crystal & space group & system & theory & remark & result & observed \\
\hline
YNiSb & No. 194 & on the lattice of YNiAs & PET-OMat-S (machine-learned potential) & - & lowest Γ-point phonon frequency excluding acoustic modes (imaginary reported as negative) -77.24 cm⁻¹ & - \\
ZnV$_2$O$_6$ (zinc metavanadate) & No. 38 & at 4 GPa & r²SCAN+D3(BJ) & without LO-TO splitting & highest phonon wavenumber at q = 0 (without LO–TO splitting) 1079 cm⁻¹ & ZnV2O6 (C2/m) at ambient pressure: highest zone-centre phonon = 914 cm⁻¹ (powder, Raman) \\
Ag$_2$PbS$_3$ & No. 36 & - & HSE06 hybrid DFT & - & volume 25.7 Å^3/atom & - \\
In$_2$Al$_5$As$_4$P$_3$ & No. 160 & +1% biaxial strain in the (0001) plane, other dimensions held & r2SCAN meta-GGA & - & static relative permittivity 11.0 & - \\
SrAg2Se2 & P-3m1 & - & DFT-LDA & - & hole eff. mass (directional harmonic avg.) 0.151 mₑ & - \\
CdZn$_4$Se$_5$ & No. 160 & -0.75% biaxial strain in the (0001) plane & HSE06 hybrid DFT & - & lowest Γ-point phonon frequency excluding acoustic modes (imaginary reported as negative) 31.90 cm⁻¹ & - \\
SiO$_2$ (silica) & No. 14 & -0.8% biaxial strain in the (001) plane & HISS & - & calculated direct gap E$_g$,dir 8.616 eV & unstrained SiO2 (P42/mnm): optical gap = 8.75 eV (single crystal, 290 K, optical absorption threshold) \\
Ni5Pb & Cmmm & - & HSE06 hybrid DFT & doubtful: it relaxed to a cell whose proportions differ from the given one's by over 8%; without LO-TO splitting & highest phonon wavenumber at q = 0 (without LO–TO splitting) 637 cm⁻¹ & - \\
NaLiTiF$_6$ & No. 149 & - & DSH & - & calculated band-gap energy 11.01 eV & - \\
BeH2 & I-42d & -3.6% uniaxial strain along [100], other dimensions held & BEEF-vdW & - & E(ε) − E(0) 2.296 meV/atom; uniaxial tensile stress (negative in compression) -2.047 GPa & - \\
ZrPt$_2$SSe$_5$ & No. 156 & - & r²SCAN+D3(BJ) & - & ΔE$_f$ -0.82 eV atom⁻¹ & - \\
SrReF$_6$ & No. 148 & - & DFT (PBEsol) & doubtful & hole eff. mass (directional harmonic avg.) 8.647 mₑ & - \\
CsK$_2$F$_3$ & No. 164 & - & HSE06 hybrid DFT & without LO-TO splitting & highest phonon wavenumber at q = 0 (without LO–TO splitting) 269 cm⁻¹ & - \\
MgCdZn$_3$Se$_5$ & No. 160 & - & PET-MAD-S 1.6 (machine-learned potential) & - & bulk modulus K 54 GPa & - \\
Ca2MgSbAs & Cmc21 & - & DFT (PBEsol) & - & hole eff. mass (directional harmonic avg.) 0.257 mₑ; modulus of rigidity (Hill average) 28.85 GPa; VRH Young's modulus 70.63 GPa; Poisson's ratio (Voigt–Reuss–Hill average) 0.224; isotropic aggregate V$_P$ 4.620 km/s & - \\
Rb$_2$InBiIBr$_5$ & No. 1 & - & DFT (PBEsol) & - & transverse wave speed c$_T$ in a polycrystalline solid 1.041 km/s; Debye temperature from elastic wave velocities 102.1 K & - \\